First-principles data

| crystal | symmetry | case | method | remark | result | measured |
|---|---|---|---|---|---|---|
| D022 NbPd₃ | - | vanadium substitutional on niobium, 1 in 9 | GGA-PBEsol | - | electronic density of states near the Fermi level (within about 0.4 eV) 0.536 states/eV per atom; spin polarization ratio near the Fermi energy 8.67 %; total spin moment m_s of the cell 1.076 Bohr magnetons; maximum local spin moment 1.124 Bohr magnetons | - |
| Au3Sb2 | - | (0001) film, about 8 Å thick | GGA-PBEsol | - | electronic density of states near the Fermi level (within about 0.2 eV) 0.445 states/eV per atom | - |
| Y-Sc-In compound Y₂ScIn₂ | P4/mbm, #127 | (101) face, 7.6 Å film | GGA-PBEsol | - | electronic density of states near the Fermi level (within about 0.2 eV) 1.335 states/eV per atom | - |
| GeSi12C3 | P1 | neutral Si vacancy (site 4 of 12), 32-atom cell | GGA-PBEsol | doubtful: it relaxed to a cell whose proportions differ from the given one's by over 8% | electronic density of states near the Fermi level (within about 0.4 eV) 0.206 states/eV per atom | - |
| HfZrS2Te2 | - | neutral S vacancy in a sheet, 36-atom cell | GGA-PBEsol | - | workfunction 4.78 eV | - |
| Ti-Rh-Ag compound Ti₄RhAg | P4/mmm, #123 | - | GGA-PBEsol | without LO-TO splitting | highest Γ-point phonon frequency 329 1/cm | - |
| hafnium niobium titanium oxide (HfNb₂TiO₈) | Imm2, #44 | (010) face, 10.1 Å film | HSE | - | electronic density of states near the Fermi level (within about 0.2 eV) 0.278 states/eV per atom | - |
| Co-Cu compound CoCu | R-3m, #166 | (0001) face, 16.4 Å film | r²SCAN | - | electronic density of states near the Fermi level (within about 0.2 eV) 0.556 states/eV per atom; spin polarization ratio near the Fermi energy -48.16 %; maximum local spin moment 1.889 Bohr magnetons | - |
| Ca-La-Pd compound CaLa₂Pd | Pnma, #62 | (110) face, 9.0 Å film | HSE | - | workfunction 2.69 eV | - |
| zinc-blende beryllium telluride | - | Cr_Be, 1 in 27 | GGA-PBEsol | - | total spin moment m_s of the cell 4 Bohr magnetons; maximum local spin moment 3.529 Bohr magnetons | - |
| tantalum(IV) oxide | P2₁/c, #14 | - | r2SCAN+rVV10 | - | volume per atom 11.6 Å³/atom | TaO2 (I41/a): volume = 11.31 Å³/atom (diffraction) |
| Nb6WRh | I4/mmm | (100) surface, 4.6 Å film | r²SCAN | - | average distance from each atom to its closest neighbor 2.618 Å; geometric slab thickness excluding atomic radii 2.278 Å; minimum interatomic distance 2.596 Å | - |
| YRu2GeC | Cmcm | La substituting for Y, 25% La | GGA-PBEsol | - | electronic density of states near the Fermi level (within about 0.4 eV) 0.609 states/eV per atom | - |
| tetragonal yttrium disilicide | - | Ce_Y, 1 in 10 | AM05 | doubtful: it includes the strain energy of another functional's geometry | substitution energy E_sub -0.33 eV | - |
| V-Ir compound VIr₂ | I4₁/amd, #141 | (101) face, 11.2 Å film | r²SCAN | doubtful | workfunction 4.66 eV | - |
| magnesium cadmium zinc oxide (Mg₃Cd₂Zn₂O₇) | Cm, #8 | neutral V_Zn (site 1 of 2), 42-atom cell | GGA-PBEsol | - | total spin moment m_s of the cell 1.901 Bohr magnetons; maximum local spin moment 0.258 Bohr magnetons | - |